DFT-HSE06 run on double perovskite Ba2NaIO6 finished: theoretical VBM–CBM gap = 4.5 eV
DFT-r2SCAN run on tetragonal Be5O4Te (#113), (001) face finished: ionization energy = 5.3 eV
HSE06 with spin-orbit coupling run on chalcopyrite BeSiAs2 (#122) finished: theoretical VBM–CBM gap = 1.6 eV
DFT-r2SCAN run on RhF3 (Pm-3m), no spin finished: mean atomic volume = 15 A^3/atom [lab value: RhF3 (R-3c): volume 11.64 Å³/atom (diffraction)]
RPBE against the same mixture relaxed again run on tetragonal Cr15BiLaSr15O64 (#81), compare: mixture finished: RPBE formation energy with respect to the mixture of competing phases = 40 meV/atom
DFT-r2SCAN run on AgS (P63/mmc), (11-20) surface, slab: large finished: r2SCAN-calculated oxygen adsorption energy ΔE_O = 1.42 eV, ΔE_ads(OH) at the r²SCAN level = 0.83 eV, r²SCAN adsorption energy difference ΔE_O − ΔE_OH = 0.59 eV
DFT-r2SCAN run on monoclinic Mg2As2O7 (#5) finished: total magnetic moment per atom = 0.0 μB per atom
r2SCAN+rVV10 run on triclinic Ga7Te8Cl5 (#1) finished: G-modulus = 7 GPa, modulus of elasticity = 19 GPa
DFT-HSE06 run on hexagonal PbK2Si3O9 (#176) finished: theoretical minimum direct energy gap = 4.50 eV
the study of doping limits (r2SCAN, against HSE06's band edges) run on rhombohedral NdCsTeSe (#160) finished: p-type doping limit above the VBM = -0.33 eV, n-type dopability limit below the conduction-band minimum (CBM) = -0.68 eV
DFT-r2SCAN run on rhombohedral Ba-Pt-Ag-Cd compound Ba2Pt3Ag6Cd8 (#166), (21-31) face finished: surface energy σ = 0.8 J/m²
DFT-HSE06 run on tetragonal Al6Ga2Ru7Li2Na2 (#129) finished: theoretical VBM–CBM gap = 0.0 eV